DFT results

1. tetragonal BaTiO3 in P4mm: MACE-MPA-0 (machine-learned potential) V/N 13 Å³ per atom; vs measured: volume = 12.85 Å³/atom (diffraction)
2. InS, 2D sheet: PBE+D3(BJ) heat of formation -0.5 eV atom⁻¹
3. hexagonal Y2AuAgO4 in No. 187: HSE03 calculated bandgap energy 3.4 eV
4. C, 2D sheet: r2SCAN+rVV10 (remark: doubtful) E_vac − E_F 4.3 eV
5. Al2MnNi in P4/mmm: DFT (r2SCAN) (remark: doubtful: it includes the strain energy of another functional's geometry) heat of formation -0.5 eV atom⁻¹
6. fcc Ir in No. 225: RPBE V/N 15 Å³ per atom; vs measured: volume = 14.15 Å³/atom (diffraction)
7. Au2AgIn in Pmm2: DFT (r2SCAN) (remark: doubtful: it includes the strain energy of another functional's geometry) heat of formation -0.1 eV atom⁻¹
8. monoclinic HfSiO4 in No. 14: DFT (PBE) m_e* 1.42 m₀
9. orthorhombic Nb3Ta3C2N4 in No. 25, superlattice, 1/1 stacking: DFT-LDA heat of formation -1.3 eV atom⁻¹
10. trigonal Al2YSi2 in No. 164: DFT (PBE) V/N 20 Å³ per atom; vs measured: volume = 20.06 Å³/atom (diffraction)
11. Mn2Cd2AsPI2 in P3m1, 1 + 1 superlattice: r2SCAN+rVV10 (remark: doubtful: it includes the strain energy of another functional's geometry) heat of formation -0.3 eV atom⁻¹
12. trigonal Cu2Ni2PtCo in No. 156, superlattice, 1/1 stacking: EAM (force field) bulk modulus B 155 GPa
13. LaCeCl6 in P-6: HSE06+D3(BJ) (remark: doubtful) calculated bandgap energy 4.1 eV
14. InGa3As2P2 in Pm, 4 + 4 superlattice: PET-OMAD-S (machine-learned potential) V/N 23 Å³ per atom
15. trigonal ZnHgS2 in No. 156: Stillinger-Weber (force field) isotropic shear modulus μ (Hill approximation) 28.10 GPa, Young's modulus (Voigt–Reuss–Hill average) 76.10 GPa, stiffness matrix element C11 130.3 GPa, stiffness matrix element C12 67.38 GPa, stiffness matrix element C13 63.95 GPa, stiffness matrix element C33 130.1 GPa
16. TiCo2Al in P4/mmm: DFT (PBE) calculated bandgap energy 0.0 eV